aluminogermanate sodalite Na4Al3Ge3O12Cl: calculated and measured properties

### Volume
| source | value | notes |
|---|---|---|
| r²SCAN | 16.01 Å³/atom | calculated |
| measured | 16.08 Å³/atom | diffraction |